Simulation summary

Ba2 O3 Pd1, (100)-oriented film, ~10 Å thick, outermost Ba replaced by Pb by PBEsol -> calculated energy gap 0.00 eV
InGaSe2 (space group P-3m1), sheet, 1 layer by HSE06@PBE -> calculated energy gap 2.35 eV
alpha-quartz silica (space group P3221), (0001) facet, 5.5 Å thin film by WC -> calculated energy gap 3.55 eV [experiment: bulk SiO2 (quartz, P3121): band gap 9.0 eV (approximate)]
Ag1 Lu1 Se2 (space group P212121) by r²SCAN -> calculated energy gap 1.60 eV
half-Heusler ZrPdSn, (110) facet, 4.5 Å thin film by HSE06@PBE -> calculated energy gap 0.72 eV
In2CS (space group R3m), (11-20) surface, 3.8 Å film by PBE -> calculated energy gap 1.01 eV
L12 Pd3Sn (space group Pm-3m), (111) surface, 13.8 Å film by LDA -> calculated energy gap 0.00 eV
Ce3 Hf1 O8 (space group Pm-3m) by PBE -> calculated energy gap 1.81 eV
Ti4Al2CN (space group P-3m1), (10-10) surface, 10.4 Å film by LDA -> calculated energy gap 0.00 eV
diamond cubic silicon (space group Fd-3m), (110) facet, 5.8-Å-thick slab passivated with hydrogen by WC -> calculated energy gap 1.39 eV [experiment: bulk Si (diamond cubic, Fd-3m): band gap 1.12 eV (300 K, absorptance spectroscopy with Tauc analysis)]
B2NP (space group R3m), (11-20) surface, 5.8 Å film by LDA -> calculated energy gap 1.06 eV
magnesium germanium nitride (space group R-3m) by HSE03 -> calculated energy gap 3.47 eV [experiment: MgGeN2 (Pna21): band gap 4.28 eV (film, optical transmittance)]
ordered Cd0.5Zn0.5Se (space group Pmc21), (010) facet, 14.4 Å thin film by GLLB-SC -> calculated energy gap 2.35 eV [experiment: bulk Cd0.5Zn0.5Se (alloy, F-43m): band gap 2.1 eV (experimental value quoted from Adachi's 2009 compilation)]
ordered Sn0.5Si0.5O2 (space group P-421m), (100) facet, 9.1 Å thin film by PBEsol -> calculated energy gap 1.87 eV
Cd8 Mg1 Se10 Zn1 (space group Pm) by LDA -> calculated energy gap 0.71 eV
cubic lead fluoride, (111) facet, 3.5 Å thin film by HSE06@PBE -> calculated energy gap 5.02 eV [experiment: bulk PbF2 (cubic, Fm-3m): band gap 5.0 eV]
ordered Sn0.5Ge0.5Se (space group R3m), (11-20) facet, 8.2 Å thin film by HSE06@PBE -> calculated energy gap 1.35 eV
Al1 Ga2 In1 O6 (space group R3) by GW (G₀W₀@PBE) -> calculated energy gap 4.46 eV
wurtzite indium antimonide, (10-10) facet, 3.9 Å thin film by LDA -> calculated energy gap 1.11 eV [experiment: bulk InSb (zincblende, F-43m): band gap 0.18 eV (298 K)]
As2 Be1 Ge1 (space group Cm) by optB88-vdW -> calculated energy gap 0.00 eV
V1 W1 (space group Cmmm), (100) facet, 6.2 Å thin film by PBE -> calculated energy gap 0.00 eV
Hf4ZnSi (space group I422), (100) surface, 6.6 Å film by PBE -> calculated energy gap 0.00 eV
ordered Hg0.5Zn0.5Se (space group R3m), (11-20) facet, 4.1 Å thin film by HSE06 -> calculated energy gap 2.54 eV
Hf2 S3 Se3 Ti1 (space group Cm) by HSE06 -> calculated energy gap 0.92 eV
Mo1 S2 Se2 W1 (space group Cm), free-standing 2D crystal, 1-layer by LDA -> calculated energy gap 1.50 eV [experiment: Mo1 S2 Se2 W1 (alloy, P63/mmc): optical gap 1.74 eV (nanostructure, UV-Vis absorbance)]
AgBiSCl2 (space group Cmcm) by revPBE+D3(BJ) -> calculated energy gap 1.06 eV
zinc-blende ZnTe, (110) facet, 6.5 Å thin film by WC -> calculated energy gap 1.74 eV [experiment: bulk ZnTe (cubic, F-43m): band gap 2.26 eV (300 K)]
half-Heusler TiPtSn (space group F-43m) by r2SCANh -> calculated energy gap 1.53 eV
Ag1 Co1 (space group R-3m), (11-20) facet, 4.0 Å thin film by PBE -> calculated energy gap 0.00 eV
As3 Ge1 P3 Si5, free-standing 2D crystal by PBE -> calculated energy gap 1.72 eV
Pt1 S3 Te1 Ti1, free-standing 2D crystal by WC -> calculated energy gap 0.00 eV
ordered Ge0.5Si0.5O2 (space group Cmmm) by PBE -> calculated energy gap 2.46 eV